Calculated properties

| formula | symmetry | system | theory | remark | result | measured |
|---|---|---|---|---|---|---|
| rock salt scandium monosulphide | - | pressure: 4 GPa | GGA-PBEsol | - | near-Fermi-level density of states (DOS, window half-width ≈ 0.2 eV) 0.480 states/eV per atom; ⟨v_F⟩ 7.833 10⁵ m/s; directionally averaged bare plasma frequency 6.995 eV; bulk resistivity × MFP, directional mean 8.278 10⁻¹⁶ Ω m² | - |
| RuO2 (ruthenia) | P42/mnm | -0.5% [110] uniaxial strain | GGA-PBE | - | near-Fermi-level density of states (DOS, window half-width ≈ 0.2 eV) 0.589 states/eV per atom; strain energy per atom 0.401 meV per atom; uniaxial tensile stress (negative in compression) -2.107 GPa | - |
| rhombohedral elemental antimony | R-3m | -1% (0001) biaxial strain | r2SCAN meta-GGA | doubtful: the k-mesh, or the interpolation on it, may be too coarse | near-Fermi-level density of states (DOS, window half-width ≈ 0.2 eV) 0.083 states/eV per atom | - |
| YPd2Si2 | I4/mmm | - | GGA-PBE | - | near-Fermi-level density of states (DOS, window half-width ≈ 0.2 eV) 0.493 states/eV per atom | - |
| Ag (metallic silver) | - | - | DFT-LDA | - | near-Fermi-level density of states (DOS, window half-width ≈ 0.2 eV) 0.256 states/eV per atom; ⟨v_F⟩ 14.37 10⁵ m/s; directionally averaged bare plasma frequency 9.369 eV; bulk resistivity × MFP, directional mean 8.155 10⁻¹⁶ Ω m² | plasma energy 9.2 eV (optical constants) |
| rock salt scandium monoarsenide | - | - | GGA-PBE | - | near-Fermi-level density of states (DOS, window half-width ≈ 0.2 eV) 0.137 states/eV per atom; directionally averaged bare plasma frequency 2.887 eV; bulk resistivity × MFP, directional mean 41.93 10⁻¹⁶ Ω m² | - |
| CsCl-type MgPd | - | +2% (001) biaxial strain | RPBE | - | near-Fermi-level density of states (DOS, window half-width ≈ 0.2 eV) 0.349 states/eV per atom; directionally averaged bare plasma frequency 7.113 eV; in-plane Drude plasma frequency 7.686 eV; bare c-axis plasma frequency ω_p,c 5.798 eV; bulk resistivity × MFP, directional mean 10.11 10⁻¹⁶ Ω m²; product of resistivity and electron mean free path in the ab plane 8.599 10⁻¹⁶ Ω m² | - |
| PbGe | F-43m | - | DFT-LDA | - | near-Fermi-level density of states (DOS, window half-width ≈ 0.2 eV) 0.116 states/eV per atom | - |
| TiN | Fm-3m | on the lattice of TiC | GGA-PBE | - | near-Fermi-level density of states (DOS, window half-width ≈ 0.2 eV) 0.445 states/eV per atom; ⟨v_F⟩ 6.774 10⁵ m/s | - |
| hexagonal close-packed technetium | - | - | DFT-LDA | - | near-Fermi-level density of states (DOS, window half-width ≈ 0.2 eV) 1.003 states/eV per atom; ⟨v_F⟩ 5.458 10⁵ m/s | - |
| Ti2NbTaN4 | Cmmm | - | GGA-PBE | - | near-Fermi-level density of states (DOS, window half-width ≈ 0.2 eV) 0.428 states/eV per atom | - |
| AlB2-type magnesium diboride | - | -1% [11-20] uniaxial strain | LDA (VWN) | - | near-Fermi-level density of states (DOS, window half-width ≈ 0.2 eV) 0.232 states/eV per atom; ⟨v_F⟩ 8.431 10⁵ m/s | - |
| breithauptite (nickel monoantimonide) | P63/mmc | - | TPSS | - | near-Fermi-level density of states (DOS, window half-width ≈ 0.2 eV) 0.498 states/eV per atom; ⟨v_F⟩ 6.292 10⁵ m/s | - |
| WGeSi | I4mm | - | GGA-PBE | - | near-Fermi-level density of states (DOS, window half-width ≈ 0.2 eV) 0.148 states/eV per atom | - |
| TiHfCN | P4/mmm | - | GGA-PBEsol | - | near-Fermi-level density of states (DOS, window half-width ≈ 0.2 eV) 0.280 states/eV per atom; ⟨v_F⟩ 6.918 10⁵ m/s; modulus of rigidity (Hill average) 197.5 GPa; modulus of elasticity (Hill average) 477.1 GPa; elastic constant C11 550.6 GPa; elastic constant C12 184.5 GPa | - |
| WGe | P-6m2 | - | GGA-PBE | - | near-Fermi-level density of states (DOS, window half-width ≈ 0.2 eV) 0.314 states/eV per atom; ⟨v_F⟩ 4.740 10⁵ m/s; directionally averaged bare plasma frequency 3.489 eV; in-plane Drude plasma frequency 2.906 eV; bare c-axis plasma frequency ω_p,c 4.431 eV; bulk resistivity × MFP, directional mean 21.87 10⁻¹⁶ Ω m² | - |
| CsCl-type HfRu | - | - | GGA-PBEsol | - | near-Fermi-level density of states (DOS, window half-width ≈ 0.2 eV) 0.216 states/eV per atom; ⟨v_F⟩ 6.587 10⁵ m/s; directionally averaged bare plasma frequency 4.411 eV; bulk resistivity × MFP, directional mean 20.78 10⁻¹⁶ Ω m² | - |
| MoGeSi | Fdd2 | - | DFT-LDA | doubtful | near-Fermi-level density of states (DOS, window half-width ≈ 0.2 eV) 0.244 states/eV per atom | - |
| LiCu2Ge | Fm-3m | - | DFT-LDA | - | near-Fermi-level density of states (DOS, window half-width ≈ 0.2 eV) 0.222 states/eV per atom; ⟨v_F⟩ 11.06 10⁵ m/s | - |
| C15 Laves phase TaV2 | - | +1% (001) biaxial strain | DFT-LDA | - | near-Fermi-level density of states (DOS, window half-width ≈ 0.2 eV) 1.236 states/eV per atom; strain energy per atom 1.721 meV per atom; ⟨σ_∥⟩ (tension positive) 2.164 GPa | - |
| WAs2 (tungsten diarsenide) | C2/m | - | WC | - | near-Fermi-level density of states (DOS, window half-width ≈ 0.2 eV) 0.392 states/eV per atom | - |
| Na (elemental sodium) | Im-3m | -1% (110) biaxial strain | vdW-DF2 | - | near-Fermi-level density of states (DOS, window half-width ≈ 0.2 eV) 0.422 states/eV per atom; ⟨v_F⟩ 11.53 10⁵ m/s; directionally averaged bare plasma frequency 6.289 eV; bulk resistivity × MFP, directional mean 13.72 10⁻¹⁶ Ω m²; strain energy per atom 0.089 meV per atom; ⟨σ_∥⟩ (tension positive) -0.117 GPa | unstrained Na (Im-3m): plasma energy 5.7 eV (by fitting optical data) |
| L10 PdZn | P4/mmm | - | MS2 | - | near-Fermi-level density of states (DOS, window half-width ≈ 0.2 eV) 0.206 states/eV per atom; ⟨v_F⟩ 10.70 10⁵ m/s | - |
| NiAl | P-6m2 | on the lattice of AgAl | GGA-PBE | - | near-Fermi-level density of states (DOS, window half-width ≈ 0.2 eV) 0.680 states/eV per atom; ⟨v_F⟩ 4.258 10⁵ m/s; largest atomic spin magnetic moment 0.000 μB | - |